Computed values

HSE06 hybrid DFT run on CsAcNb₂O₇ (P4/mmm, no. 123) finished: computed E_g^dir = 3.34 eV, bandgap calculated with spin–orbit coupling (SOC) = 3.03 eV, computed SOC-corrected minimum direct gap = 3.19 eV
HSE06 hybrid DFT run on monazite-type CaSeO4 (P21/c) finished: computed E_g^dir = 5.85 eV, bandgap calculated with spin–orbit coupling (SOC) = 5.85 eV
HSE06 hybrid DFT run on Cs₂PuS₃ (P2₁/m, no. 11) finished: computed E_g^dir = 1.62 eV
HSE06 hybrid DFT run on Ti3O3N2 (Cmc21) finished: computed E_g^dir = 3.19 eV, bandgap calculated with spin–orbit coupling (SOC) = 3.12 eV
r2SCAN+rVV10 run on Fr2SCl6 (Fm-3m) finished: computed E_g^dir = 2.63 eV, bandgap calculated with spin–orbit coupling (SOC) = 2.45 eV, computed SOC-corrected minimum direct gap = 2.62 eV
HSE06 hybrid DFT run on KPbCeBr₆ (P3̄1c, no. 163) finished: computed E_g^dir = 4.83 eV
HSE06 hybrid DFT run on BaSF (C2/m) finished: computed E_g^dir = 3.68 eV, bandgap calculated with spin–orbit coupling (SOC) = 3.65 eV; vs lab value: band gap = 2.7 eV (optical reflectance)
HSE06 hybrid DFT run on potassium yttrium carbonate (KY(CO₃)₂) (C2/c, no. 15) finished: computed E_g^dir = 6.19 eV, bandgap calculated with spin–orbit coupling (SOC) = 6.19 eV